Benchmark for half-Heusler ThNiSn

Volume: calculated: r2SCANh 23.41 Å³/atom; SevenNet-l3i5 (machine-learned potential) 23.64 Å³/atom; r²SCAN 23.54 Å³/atom; GGA-PBE 23.8 Å³/atom; AM05 22.82 Å³/atom; r2SCAN+rVV10 23.27 Å³/atom; SCAN 23.2 Å³/atom; GGA-PBEsol 22.86 Å³/atom | lab: 23.35 Å³/atom (diffraction); 23.31 Å³/atom (diffraction)
Lattice constant a: calculated: r²SCAN 6.561 Å | lab: 6.544 Å (diffraction); 6.54 Å (diffraction)